At the PBE+D3(BJ) level, SrPbSiGeO6 (space group Pmmm) (+1.5% biaxial strain in the (001) plane) shows a volume of 11 Å³/atom.

According to HSE06, a 2D slab of GeSc₂SeTe₃ (remark: doubtful) has a work function of 5.2 eV.

At the revPBE level, CdZnO2 (space group P4/mmm) shows a calculated band gap of 0.0 eV.

At the MACE-MPA-0 (machine-learned potential) level, Co9S8 (space group Fm-3m) (-0.75% biaxial strain in the (110) plane) shows an energy relative to the unstrained cell of 1.153 meV/atom and a mean in-plane stress, positive in tension of -1.785 GPa.

At the revPBE level, Ba₂O₆SnTi (space group Pmm2) (at 12 GPa) shows a calculated band gap of 2.3 eV.

At the PET-OMat-S (machine-learned potential) level, C₂SiTi (space group R3m) shows a lowest optical phonon at the zone centre (negative if imaginary) of 152.0 cm⁻¹.

At the CHGNet 0.3.0 (machine-learned potential) level, Ba2RuNbO6 (space group P4/mmm) (+3% uniaxial strain along [110], other dimensions held) shows an energy relative to the unstrained cell of 7.267 meV/atom and a uniaxial stress, positive in tension of 5.518 GPa.

At the PBE+D3(BJ) level, ordered AlP₀.₅As₀.₅ (space group R3m) shows a calculated smallest direct gap of 2.248 eV.

According to PBE, Hf₂N₇Ti₂Zr₃ (space group C2/m) (under uniaxial strain of -3% in the [001] direction) has a density of states within about 0.4 eV of the Fermi level of 0.357 states/eV per atom.

According to PBE+D3(BJ), 1T-SnSe2 (space group P-3m1) (remark: without LO-TO splitting) has a highest zone-center phonon frequency of 240 cm-1.

At the PBE level, Co₁₆La₂V (space group R3m) shows a lattice constant a of 8.410 Å and a lattice constant c of 12.25 Å.

According to SCAN, WC-type niobium(III) nitride has a volume of 11 Å³/atom. When it is measured, the volume is 10.44 Å³/atom (diffraction).

According to MACE-MPA-0 (machine-learned potential), KO₂V (space group P4/mmm) (remark: without LO-TO splitting) has a highest zone-center phonon frequency of 655 cm-1.

At the vdW-DF-cx level, AuPd (space group R3̄m) (-0.5% (0001) biaxial strain) shows a volume of 16 Å³/atom.

According to PBEsol, AlBiO₆Sc₂ (space group R3) (ordered, space group R3, 88% unlike pairs) has a formation energy of -2.8 eV/atom.

At the r2SCAN+rVV10 level, brucite-type H₂NiO₂ shows a volume of 7 Å³/atom. In the lab, it shows a volume of 7.80 Å³/atom (293 K, diffraction).

At the PBEsol level, LiBi (space group P4/mmm) shows a density of states within about 0.2 eV of the Fermi level of 0.320 states/eV per atom, a mean Fermi velocity of 13.16 10⁵ m/s, a shear modulus (Hill average) of 14.79 GPa, a Young's modulus (Hill average) of 39.45 GPa, an elastic constant C11 of 97.48 GPa and an elastic constant C12 of 19.98 GPa.

At the PBEsol level, O₆Si₂Zr (space group C2) shows a density of 2.861 g/cm³, a mean distance to the nearest neighbour of 1.662 Å, a lattice constant a of 9.922 Å, a lattice constant b of 4.904 Å, a lattice constant c of 5.811 Å and a β of the conventional cell of 92.26 °.

At the PBE level, CuAu-ordered GaSb₀.₅As₀.₅ (space group P4̄m2) (-0.8% (110) biaxial strain) shows a strain normal to the (110) plane of 0.724 %.

At the LDA level, tetragonal lead(II) titanate (space group P4mm) (remark: doubtful: it relaxed to a cell whose proportions differ from the given one's by over 8%) shows a volume of 12 Å³/atom. Measurements on it find a volume of 12.67 Å³/atom (158 K, diffraction).

According to GW (G0W0@PBE), calcium diiodide (CaI₂) (space group Pnnm) has a calculated band gap of 5.8 eV. In the lab, CaI2 (P-3m1) shows a band gap of 6.0 eV.

At the PBEsol level, Hf₂NbSi₄Ti (space group Pmmm) (sheared by +2.4% between the [010] and [001] axes) shows a density of states within about 0.2 eV of the Fermi level of 0.523 states/eV per atom, an energy relative to the unstrained cell of 0.170 meV/atom and a shear stress of 0.203 GPa.

At the RPBE level, Mo₂N₃W (space group P6̄m2) (remark: doubtful: the average over energy may be far from the value at the Fermi level itself, and can even change the other way) shows a density of states within about 0.4 eV of the Fermi level of 0.458 states/eV per atom.

According to PBE, cubic perovskite barium metatitanate (+1.5% biaxial (110) strain at constant perpendicular cell length) has an energy relative to the unstrained cell of 6.870 meV/atom and a mean in-plane stress, positive in tension of 5.460 GPa.

According to PBE, Cu₇KO₄ (space group C2/m) has a volume of 15 Å³/atom.

At the PBEsol level, Al₆NbTi (space group Cmmm) shows a density of states within about 0.2 eV of the Fermi level of 0.316 states/eV per atom.

According to SevenNet-l3i5 (machine-learned potential), CuNi (space group P3̄m1) has a volume of 11 Å³/atom.

According to PET-MAD-S 1.6 (machine-learned potential), rock-salt germanium carbide (space group Fm3̄m) (remark: doubtful: it includes the strain energy of another functional's geometry) has an energy relative to the P63/mmc structure of 472.9 meV/atom.

According to GFN1-xTB (tight binding), 4H-germanium has a shear modulus (Hill average) of 30.20 GPa, a Young's modulus (Hill average) of 79.16 GPa, an elastic constant C11 of 112.0 GPa, an elastic constant C12 of 54.98 GPa, an elastic constant C13 of 42.78 GPa and an elastic constant C33 of 121.8 GPa. In experiments on Ge (Fd-3m), the shear modulus is 55.7 GPa (isotropic average) and the Young's modulus is 141 GPa (single crystal).

At the GFN1-xTB (tight binding) level, ordered Sn₀.₅Ge₀.₂₅Si₀.₂₅ (space group P3m1) (+1.5% (0001) biaxial strain) shows a volume of 28 Å³/atom.

According to r²SCAN, zinc-blende Si₀.₅Ge₀.₅ has a shear modulus (Hill average) of 63.91 GPa, a Young's modulus (Hill average) of 153.1 GPa, an elastic constant C11 of 148.9 GPa, an elastic constant C12 of 52.01 GPa and an elastic constant C44 of 76.94 GPa.

At the PBE level, AlCo₆Mo (space group P4/mmm) shows a density of states within about 0.2 eV of the Fermi level of 1.157 states/eV per atom, a spin polarisation near the Fermi level of -23.41 % and a largest spin moment on one atom of 0.498 μB.